Calculations on BaSrRu2O6 in Amm2 with MACE-MPA-0 (machine-learned potential) yield a shear modulus (Hill average) of 63.91 GPa, a Young's modulus (Hill average) of 167.1 GPa, a Poisson's ratio (Hill average) of 0.307, a longitudinal speed of sound in a polycrystal of 5.903 km/s, a transverse speed of sound in a polycrystal of 3.115 km/s and an elastic Debye temperature of 438.9 K.

With PBE0@PBE, we obtain for SiCO<sub>4</sub> in P2<sub>1</sub> a theoretical band gap of 9.39 eV.

Calculations on YAl<sub>5</sub>N<sub>6</sub> in P3m1 (+4.5% isotropic strain within the (11-20) plane) with PET-OMat-S+D3(BJ) (machine-learned potential) yield a volume of 12.3 Å³ per atom.

Calculations on Ti<sub>3</sub>Nb<sub>3</sub>SnSb in R3 with PET-OMat-S (machine-learned potential) yield a shear modulus (Hill average) of 35.78 GPa, a Young's modulus (Hill average) of 98.32 GPa, an elastic constant C11 of 176.4 GPa, an elastic constant C12 of 102.8 GPa, an elastic constant C13 of 111.6 GPa and an elastic constant C33 of 163.9 GPa.

With MACE-MPA-0 (machine-learned potential), we obtain for Au<sub>2</sub>AgSn<sub>3</sub> in P-3m1 (remark: without LO-TO splitting) a top optical phonon of 150 cm⁻¹.

With GFN1-xTB (tight binding), we obtain for W<sub>4</sub>S<sub>3</sub>Se<sub>5</sub> in P3m1 a volume of 18.1 Å³ per atom.

With PBEsol, we obtain for MgGeNP in P3m1 a mean electron mass of 0.30 electron masses.

Calculations on La<sub>2</sub>PdO<sub>4</sub> in Cmce with PBE yield a theoretical band gap of 0.49 eV.

Calculations on FeCo<sub>3</sub> in Pm-3m with WC yield a volume of 10.7 Å³ per atom.

With LDA, we obtain for CuAlO<sub>2</sub> in R3m a lowest optical phonon at the zone centre (negative if imaginary) of 41.94 cm⁻¹.

With PBE, we obtain for Li<sub>6</sub>O<sub>2</sub>ClBr in P4/mmm a bulk modulus of 51 GPa.

With PBE, we obtain for Zn<sub>4</sub>SSe<sub>2</sub>Te in I-4 (+0.75% [100] uniaxial strain) a volume of 24.1 Å³ per atom.

Calculations on Hf<sub>4</sub>TaC<sub>5</sub> in I4/mmm with PBE yield a density of states within about 0.2 eV of the Fermi level of 0.189 states/eV per atom.

With PBEsol, we obtain for MoSiC2 in P3m1 (+1.5% biaxial strain in the (0001) plane, other dimensions held) a theoretical band gap of 0.00 eV.

Calculations on Lu<sub>2</sub>ScAlO<sub>6</sub> in R3 with PBE (remark: doubtful: it includes the strain energy of another functional's geometry) yield an energy of formation of -3.29 eV per atom.

Calculations on Mn<sub>2</sub>Fe<sub>2</sub>PdNi<sub>3</sub> in Pmmm (-0.75% [010] uniaxial strain) with AM05 yield a net moment of 1.82 μB per atom.

Calculations on GeSi<sub>5</sub> in P3m1 with optB86b-vdW yield a theoretical smallest direct gap of 0.726 eV.

Calculations on Ti in P6/mmm with PBE yield a density of states within about 0.2 eV of the Fermi level of 0.935 states/eV per atom and a mean Fermi velocity of 2.361 10⁵ m/s.

Calculations on CoPt<sub>2</sub>NiSi<sub>4</sub> in Pm (+0.5% isotropic strain within the (001) plane) with PBE yield a theoretical band gap of 0.00 eV.

With HSE06@PBE, we obtain for AgNO3 in R-3c (on the lattice of NaNO3) a theoretical smallest direct gap of 3.309 eV.

With PBE, we obtain for ZrNb4CrN6 in P3m1 a density of states within about 0.4 eV of the Fermi level of 0.412 states/eV per atom, a spin polarisation near the Fermi level of -0.74 % and a largest spin moment on one atom of 2.546 μB.

With r²SCAN, we obtain for PdAl in R-3m a density of states within about 0.2 eV of the Fermi level of 0.265 states/eV per atom, a mean Fermi velocity of 10.12 10⁵ m/s, a shear modulus (Hill average) of 58.06 GPa, a Young's modulus (Hill average) of 155.1 GPa, an elastic constant C11 of 225.8 GPa and an elastic constant C12 of 113.3 GPa.

As measured, unstrained MoP (P-6m2) has a band gap of 0 eV (a metal, no gap). Calculations on hexagonal MoP (-2% [11-20] uniaxial strain) with PBE yield a theoretical band gap of 0.00 eV.

As measured, unstrained AlAs (zincblende, F-43m) has a band gap of 2.15 eV (300 K, indirect). Calculations on zinc-blende AlAs ((001) biaxial strain, ε<sub>∥</sub> = -3%, ε<sub>⊥</sub> = 0) with PBE yield a theoretical band gap of 1.29 eV.

With AM05, we obtain for NbMo in Pm-3m a density of states within about 0.2 eV of the Fermi level of 0.579 states/eV per atom.

Calculations on CoNi<sub>5</sub>Al<sub>6</sub> in P2/m with PBE yield a net moment of 0.03 μB per atom.

With WC, we obtain for a nanosheet of H<sub>3</sub>OBr an ionization potential of 7.10 eV.

Calculations on NbWMo<sub>2</sub>Se<sub>8</sub> in Pmm2 with GFN1-xTB (tight binding) yield a theoretical band gap of 0.00 eV.

With PET-OMAD-S+D3(BJ) (machine-learned potential), we obtain for ScSb<sub>3</sub>Se<sub>4</sub>Te<sub>2</sub> in R3m a volume of 25.6 Å³ per atom.

Calculations on Ge<sub>4</sub>S<sub>3</sub>Te in R-3m with LDA yield a theoretical band gap of 0.00 eV.

Experimentally, SnSe (Fm-3m) has a = 6.02 Å (cF8). Experimentally, SnSe (Pnma) has a density of 6.179 g/cm³ (273 K). Calculations on rock-salt SnSe with PBEsol yield a lattice constant a of 5.938 Å, a density of 6.272 g/cm³ and a mean distance to the nearest neighbour of 2.969 Å.

Calculations on Hf<sub>2</sub>Zr<sub>3</sub>O<sub>10</sub> in I4/mmm (+1.5% isotropic strain within the (001) plane) with PBE yield a mean electron mass of 0.89 electron masses.